Simulation summary

Q: What does r²SCAN give for arsenic substituting for oxygen (As<sub>O</sub>) (site 1 of 4) in Ba<sub>2</sub>ZnO<sub>3</sub> [C2/c] (substitution level 1/12) (remark: doubtful)?
A: The net spin magnetization integrated over the cell is 0.500 μ_B and the maximum atom-resolved spin moment is 0.185 μ_B.

Experimentally, undoped LuVO4 (I41/amd) has a band gap of 3.76 eV (optical absorption).
Q: What does r²SCAN give for bismuth substituting for lutetium (Bi<sub>Lu</sub>) in scheelite-type LuVO<sub>4</sub> (substitution level 1/8)?
A: The calculated widest gap in the density of states around E<sub>F</sub> is 2.607 eV and the calculated electronic gap between occupied and empty levels is 2.607 eV.

Q: What does r²SCAN+SOC give for Mg3PtPd2 [P4/mmm]?
A: The N(E) within ~0.2 eV of E<sub>F</sub> is 0.240 states/eV per atom.

Task: estimate the r²SCAN-L result for a neutral vacancy on the aluminum sublattice (V<sub>Al</sub>) (site 5 of 5) in Ti<sub>3</sub>TaCoAl<sub>5</sub> [P4mm] (40-atom simulation cell, with respect to the elemental phases) (remark: doubtful: it includes the strain energy of another functional's geometry).
Answer: formation enthalpy 3.05 eV

Q: What does r²SCAN give for a (10-10)-oriented surface of TiPdIn [P6<sub>3</sub>/mmc] (thickness t = 4.0 Å)?
A: The γ<sub>surf</sub> is 1.61 J/m^2.

Q: What does DFT-LDA give for Ba<sub>3</sub>HfZr<sub>2</sub>P<sub>6</sub> [C2/m] (remark: doubtful: it includes the strain energy of another functional's geometry)?
A: The excess enthalpy over a mechanical mixture of R-3m BaZrP<sub>2</sub> and R-3m BaHfP<sub>2</sub> is 0.389 meV per atom.

Q: What does r²SCAN give for La<sub>3</sub>SnO<sub>2</sub> [I4/mmm]?
A: The N(E) within ~0.4 eV of E<sub>F</sub> is 0.399 states/eV per atom.

Task: estimate the DFT-LDA result for a (0 0 1)-oriented surface of RbZnI<sub>3</sub> [C2/m] (thickness t = 5.8 Å).
Answer: electron affinity 2.21 eV

Task: estimate the DD-RSH-CAM result for Cd<sub>7</sub>S<sub>6</sub>Se [R3m].
Answer: calculated widest gap in the density of states around E<sub>F</sub> 1.948 eV and calculated electronic gap between occupied and empty levels 1.948 eV

Q: What does rVV10 give for an isolated sheet of Bi<sub>2</sub>Sb<sub>2</sub>S<sub>3</sub>Te<sub>3</sub> [P2/m] (number of layers: 2) (remark: doubtful: the gap is so narrow that the bands may be inverted)?
A: The m<sub>h</sub>* (harmonic average over directions) is 0.250 m_0.

Task: estimate the HSE result for a (101)-oriented film of Sr<sub>3</sub>Co<sub>2</sub>O<sub>4</sub>Cl<sub>2</sub> (thickness ~8 Å, Ni replacing the outermost Co atoms) (remark: doubtful: the run may have ended in a false, metastable or unconverged electronic or spin state).
Answer: magnetization M 0.39 Bohr magnetons per atom

Task: estimate the r²SCAN result for a (0 1 0)-oriented surface of Hf<sub>2</sub>Se<sub>3</sub> [P2<sub>1</sub>/m] (thickness t = 5.5 Å).
Answer: ⟨d<sub>NN</sub>⟩ 2.565 Å, distance between the top and bottom atomic planes of the slab 4.534 Å and minimum interatomic distance 2.486 Å

Q: What does PBEsol+D3(BJ) give for germanium substituting for phosphorus (Ge<sub>P</sub>) (site 3 of 3) in In<sub>7</sub>P<sub>6</sub>As [Imm2] (substitution level 1/12) (remark: doubtful: it includes the strain energy of another functional's geometry)?
A: The ΔE<sub>sub</sub> is 1.30 eV.

Q: What does r²SCAN+rVV10 give for Cr<sub>3</sub>Pt<sub>5</sub> [Cmmm]?
A: The N(E) within ~0.4 eV of E<sub>F</sub> is 0.922 states/eV per atom, the spin polarization near the Fermi level is 69.39 % and the maximum atom-resolved spin moment is 3.274 μ_B.

Task: estimate the sX-LDA result for a (0 1 0)-oriented surface of AgInSeTe [Cc] (thickness t = 8.8 Å).
Answer: calculated VBM–CBM gap 1.54 eV

Task: estimate the r²SCAN+SOC result for Zr<sub>5</sub>Sn<sub>3</sub>C [P6<sub>3</sub>/mcm].
Answer: N(E) within ~0.4 eV of E<sub>F</sub> 0.521 states/eV per atom